Benchmark for chalcopyrite AgAlTe2

Volume: experiment: 29.31 Å³/atom (diffraction) | calculated: PBE0 30.77 Å³/atom; PET-OMAD-S+D3(BJ) (machine-learned potential) 28.93 Å³/atom; r2SCAN-L 30.88 Å³/atom; DFT-r2SCAN 30.71 Å³/atom; DFT-PBEsol 29.91 Å³/atom; HSE06+D3 29.21 Å³/atom; DFT (LDA) 28.96 Å³/atom; PBEsol+D3(BJ) 28.78 Å³/atom; vdW-DF3-opt2 30.57 Å³/atom; SevenNet-l3i5+D3(BJ) (machine-learned potential) 30.14 Å³/atom; vdW-DF-cx 30.23 Å³/atom; DFT-PBE 31.42 Å³/atom; DFT-HSE06 30.79 Å³/atom; optPBE-vdW 31.8 Å³/atom
Lattice constant c: experiment: 11.85 Å; 11.83 Å (chalcopyrite); 11.84 Å (chalcopyrite, 298 K) | calculated: MS2 12.08 Å; DFT-HSE06 12.1 Å; optB86b-vdW 12.13 Å; DFT-r2SCAN 12.1 Å; r2SCAN+rVV10 12.02 Å; vdW-DF-cx 12.1 Å; PBE0 12.09 Å; DFT-PBEsol 12.12 Å; rev-vdW-DF2 12.15 Å; DFT-PBE 12.24 Å; LAK 12.22 Å; revPBE+D3 11.87 Å; revPBE 12.29 Å; DFT (LDA) 12.03 Å
Band gap: experiment: 2.35 eV; 2.3 eV; 2.2 eV (chalcopyrite) | calculated: DFT-PBE 1.04 eV; PBE+D3 1.30 eV; vdW-DF2 0.66 eV; PBEsol+D3 1.22 eV; GW (G0W0@r2SCAN) 2.31 eV; PBE0 2.70 eV; B1WC 2.01 eV; DFT-HSE06 2.07 eV; DD-RSH-CAM 2.55 eV; DFT (LDA) 1.08 eV; r2SCAN+D3 1.77 eV; WC 1.07 eV; PBE+SOC 0.83 eV; DFT-r2SCAN 1.69 eV